{"formula": "copper germanium selenide", "sg": "No. 9", "xc": "GGA-PBE", "computed E_g [eV]": 0.00, "expt.": "band gap = 0.81 eV (300 K, optical absorption edge)"}
{"formula": "bismuth metasilicate", "sg": "No. 5", "case": "without spin polarization", "xc": "r²SCAN", "D_calc [g/cc]": 7.82, "cohesive energy per atom [eV/atom]": 4.88}
{"formula": "Ca5Ru", "sg": "No. 87", "xc": "r2SCAN+rVV10", "computed E_g [eV]": 0.00}
{"formula": "Rb2CrW2O8", "sg": "No. 12", "xc": "r²SCAN", "enthalpy of formation [eV/atom]": -2.27}
{"formula": "TaSeS", "sg": "No. 156", "xc": "r2SCAN+rVV10", "D_calc [g/cc]": 7.79, "signed distance to the hull of all other phases (positive above) [meV atom⁻¹]": 29, "cohesive energy per atom [eV/atom]": 5.75, "density of states at the Fermi energy [per eV per atom]": 0.52}
{"formula": "Cr2Al", "sg": "No. 139", "xc": "r²SCAN", "G-modulus [GPa]": 119, "E-modulus [GPa]": 268}
{"formula": "Fe4H", "sg": "No. 121", "xc": "r²SCAN", "D_calc [g/cc]": 7.63, "signed distance to the hull of all other phases (positive above) [meV atom⁻¹]": 24, "cohesive energy per atom [eV/atom]": 4.18, "density of states at the Fermi energy [per eV per atom]": 0.41}
{"formula": "LuY2SbO6", "sg": "R3", "xc": "HSE", "mean atomic volume [Å³/atom]": 14.6}
{"formula": "RbMnTi2O6", "sg": "C2/m", "xc": "r2SCAN+U+rVV10", "enthalpy of formation [eV/atom]": -2.81}
{"formula": "RbMn2AsS", "sg": "Cmmm", "xc": "r2SCAN+rVV10", "D_calc [g/cc]": 4.27, "signed distance to the hull of all other phases (positive above) [meV atom⁻¹]": 5, "cohesive energy per atom [eV/atom]": 3.73}
{"formula": "GeVO4", "sg": "No. 47", "xc": "r2SCAN+U", "remark": "the magnetic order is undecided", "total magnetic moment per atom [Bohr magnetons per atom]": 0.17}
{"formula": "NaCu4Se4", "sg": "No. 194", "xc": "r²SCAN", "mean atomic volume [Å³/atom]": 19.6}
{"formula": "TiZnSb", "sg": "No. 129", "xc": "GGA-PBE", "mean atomic volume [Å³/atom]": 19.6}
{"formula": "MnGaO2(OH)2", "sg": "No. 43", "xc": "r2SCAN+U", "total magnetic moment per atom [Bohr magnetons per atom]": 0.00}
{"formula": "K3Fe4S6", "sg": "No. 12", "xc": "GGA-PBEsol", "D_calc [g/cc]": 3.42, "density of states at the Fermi energy [per eV per atom]": 0.73}
{"formula": "RbNaBi2O4", "sg": "No. 5", "xc": "r²SCAN", "enthalpy of formation [eV/atom]": -1.43}
{"formula": "LiFeSi2O6 pyroxene", "sg": "No. 14", "case": "element: Li", "xc": "r2SCAN+U", "E_hull after complete Li extraction [meV atom⁻¹]": 153}
{"formula": "Mn2SiSe4", "sg": "No. 62", "xc": "r²SCAN", "maximum local magnetic moment [μB]": 4.41, "volume magnetization μ_0M [T]": 0.00, "magnetic energy difference ΔE = E_other − E_FM (lowest-energy other order) [meV per magnetic atom]": -56}
{"formula": "lanthanum vanadate", "sg": "No. 181", "xc": "r²SCAN", "enthalpy of formation [eV/atom]": -3.22}
{"formula": "Ge5Sb2Te5", "sg": "No. 8", "xc": "optB86b-vdW", "total magnetic moment per atom [Bohr magnetons per atom]": 0.00}
{"formula": "Mn3Fe2O2F8", "sg": "P-421m", "xc": "r²SCAN", "enthalpy of formation [eV/atom]": -2.56}
{"formula": "Ta3W2Al3B", "sg": "No. 193", "xc": "GGA-PBE", "total magnetic moment per atom [Bohr magnetons per atom]": 0.00}
{"formula": "RbZnP", "sg": "No. 194", "xc": "LAK", "mean atomic volume [Å³/atom]": 26.7}
{"formula": "calcium magnesium silicide", "sg": "No. 62", "xc": "r²SCAN", "mean atomic volume [Å³/atom]": 22.8, "expt.": "volume = 22.68 Å³/atom (100 K, diffraction)"}